Calculated properties

DFT-PBEsol gives orthorhombic Ge1 O8 Si1 Sn2 (Cmmm, #65) (pressure: 8 GPa) an average electron effective mass of 0.25 m₀.
DFT (LDA) predicts that rhombohedral Fe1 Ni1 O2 (R-3m, #166) has a magnetization M of 1.41 μB/atom.
SevenNet-l3i5 (machine-learned potential) predicts that tetragonal C3 Mo1 Nb1 Ta1 (I4mm, #107) (remark: without LO-TO splitting) has a highest optical phonon frequency at Γ of 635 1/cm.
MACE-MPA-0 (machine-learned potential) predicts that rhombohedral Al3 As7 Ga1 In3 (R3m, #160) has an elastic constant C44 of 21.35 GPa.
DFT-r2SCAN predicts that Hf2WC3 (I4/mmm) has a density of states within about 0.2 eV of the Fermi energy of 0.336 states/eV per atom.
MEAM (force field) predicts that tetragonal Mn1 Ni4 (I4/mmm, #139) has a lowest optical phonon frequency at Γ (imaginary shown as negative) of 124.6 1/cm.
DFT-PBEsol predicts that La2NiZnO6 (R-3) (-1.5% uniaxial strain along [0001]) (remark: without LO-TO splitting) has a highest optical phonon frequency at Γ of 646 1/cm.
rev-vdW-DF2 gives PtSe2 (P-3m1) (on the lattice of SnSe2) a lowest optical phonon frequency at Γ (imaginary shown as negative) of 161.4 1/cm.
PET-OMat-S (machine-learned potential) predicts that Ag7In3 (C2) has a volume per atom of 19.4 Å³ per atom.
DFT-PBEsol predicts that an atomically thin sheet of Bi2 Cu1 S4 has a density of states within about 0.2 eV of the Fermi energy of 0.551 states/eV per atom.
PET-OMAD-S (machine-learned potential) predicts that monoclinic Hf2 N4 Ti1 Zr1 (P2/m, #10) has an incompressibility of 237 GPa.
HSE06@PBE gives monoclinic Al1 As8 Ga7 (Cm, #8) a computed band gap of 0.97 eV.
DFT-r2SCAN predicts that a sheet of TaSnSe4 has a work function φ of 5.36 eV.
PBE+U gives Li2CoGe2O6 (Fdd2) a magnetization M of 0.27 μB/atom.
DFT-PBEsol gives tetragonal Ag2 Br2 Cl1 I1 In2 (P4mm, #99) an elastic constant C44 of -1.14 GPa.
DFT-PBEsol gives α-germanium(II) telluride (biaxial ε_∥ = -1.5%, (0001) plane) a lowest optical phonon frequency at Γ (imaginary shown as negative) of 94.21 1/cm.
DFT (LDA) gives orthorhombic Al1 B1 N2 (Pmma, #51) (pressure: 3 GPa) a hole effective mass m_h* harmonically averaged over directions of 1.611 m₀.
DFT-PBE gives cubic NaAu (sodium auride) (Fd-3m, #227) (using the NaIn cell parameters) a lowest optical phonon frequency at Γ (imaginary shown as negative) of -28.10 1/cm.
DFT-PBEsol predicts that monoclinic Mg1 O2 Zn1 (Cm, #8) (-3% strain along [100], no Poisson relaxation) has an E(ε) − E(0) of 6.428 meV/atom and a uniaxial tensile stress (negative in compression) of -5.494 GPa.
PBE0@PBE predicts that orthorhombic Cs3 F4 Rb1 (Cmmm, #65) (ε_[100] = +0.75%, uniaxial) has a computed band gap of 7.99 eV.
rev-vdW-DF2 gives monoclinic SiBr4 (silicon(IV) bromide) (P21/c, #14) ((100) biaxial strain, ε_∥ = +1.5%, ε_⊥ = 0) a hole effective mass m_h* harmonically averaged over directions of 2.319 m₀, an E(ε) − E(0) of 0.115 meV/atom and an avg. in-plane stress (+ = tension) of 0.254 GPa.
rev-vdW-DF2 predicts that BaCaTi2O6 (P4/mmm) (+6.75% shear strain between [110] and [001]) has an average electron effective mass of 0.54 m₀.
DFT (LDA) predicts that half-Heusler NbCoSb (F-43m) (+0.8% biaxial strain in the (001) plane) has a ⟨v_F⟩ of 2.099 10⁵ m/s, an E(ε) − E(0) of 2.262 meV/atom and an avg. in-plane stress (+ = tension) of 2.570 GPa.
In the lab, unstrained GeO2 (P42/mnm) shows a static permittivity of 14.5 (single crystal, in the basal plane, infrared reflectance). DFT-PBE gives rutile germanium(IV) oxide ((001) biaxial strain, ε_∥ = -3%, ε_⊥ = 0) a static k value of 12.9.